Simulation summary

When BaLaAu2Sn2 in P-3m1 (uniaxial [0001] strain of +0.5%) is calculated with mTASK, the mean density of states in a window of roughly ±0.2 eV centred on EF is 0.594 states/eV per atom.
We ran DFT (PBEsol) on Ca2ZnTe3 in P6322 and found that its formation enthalpy is -1.0 eV/atom.
In the lab, unstrained LiI (Fm-3m) shows a volume of 27.00 Å³/atom (diffraction). When lithium iodide in P-3m1 (uniaxial [1-100] strain of +0.5%) is calculated with rev-vdW-DF2, the V/N is 33 A^3/atom.
When MgScNO in P4/mmm is calculated with r2SCANh, the calculated lowest direct bandgap is 1.968 eV.
We ran DFT (PBEsol) on Y3ZnNiCuAl3 in P-6 and found that its intrinsic resistivity at 300 K is 47 uOhm cm.
We ran DFT-LDA on zinc silicon nitride in I-42d (remark: doubtful: it includes the strain energy of another functional's geometry) and found that its formation enthalpy is -1.1 eV/atom.
We ran GLLB-SC on Rb2Sc2F4Br3Cl in I4mm ((001)-plane biaxial strain: -1.5%) and found that its calculated Eg is 6.5 eV.
When MgCu2Cd in Fm-3m is calculated with PET-OMAD-S (machine-learned potential), the lowest q = 0 optical phonon frequency ν_opt (minus sign if imaginary) is 105.2 cm-1.